Calculated properties

monoclinic Ni₈LaP₂ in C2/m was studied in DFT-r2SCAN, where its cell volume per atom equals 12 Å^3/atom.

W3TeS5 in C2/m was studied in r²SCAN+rVV10, where its cell volume per atom equals 20 Å^3/atom.

pyrite-type gold diantimonide was studied in DFT-r2SCAN, where its cell volume per atom equals 25 Å^3/atom. Experimentally, it has a volume of 24.60 Å³/atom (diffraction).

orthorhombic arsenic trioxide in Pccn was studied in r²SCAN+rVV10, where its cell volume per atom equals 15 Å^3/atom. In experiments on As2O3 (P21/c), the volume is 16.25 Å³/atom (100 K, diffraction).

Within DFT-r2SCAN, cubic Hg₃AgY₄ in Im-3m is found to have a cell volume per atom of 25 Å^3/atom.

Within DFT-r2SCAN, monoclinic Mg₅GdSr₅LiO₁₂ in P2₁/m is found to have a cell volume per atom of 13 Å^3/atom.

orthorhombic GaMgLiO₃ in Cmc2₁ was studied in r²SCAN+rVV10, where its cell volume per atom equals 11 Å^3/atom.

Within r²SCAN+U+rVV10, rhombohedral AlMn₃I₇ in R-3 is found to have a cell volume per atom of 37 Å^3/atom.

In3GaAl4As8 in P-4 was studied in DFT-r2SCAN, where its cell volume per atom equals 25 Å^3/atom.

orthorhombic WScO₄ in Cmmm was studied in r²SCAN+U, where its cell volume per atom equals 12 Å^3/atom.

orthorhombic TiCs₄SiAs₄ in I222 was studied in r²SCAN+rVV10, where its cell volume per atom equals 35 Å^3/atom.

K33OF31 in R3m was studied in r²SCAN+rVV10, where its cell volume per atom equals 19 Å^3/atom.

Within DFT-r2SCAN, rhombohedral Hf₁₂C₈Sb₈Te in R3m is found to have a cell volume per atom of 21 Å^3/atom.

Within DFT-HSE06, hexagonal HgBaO₂ in P6₃/mcm is found to have a cell volume per atom of 22 Å^3/atom. As measured, HgBaO2 (P6322) has a volume of 20.59 Å³/atom (diffraction).

Within r²SCAN+rVV10, MgMoO4 in P-1 is found to have a cell volume per atom of 14 Å^3/atom. Measurements on MgMoO4 (C2/m) find a volume of 13.23 Å³/atom (293 K, diffraction).

monoclinic Pt₃₁GeS₃₂ in Cm was studied in r²SCANh, where its cell volume per atom equals 19 Å^3/atom.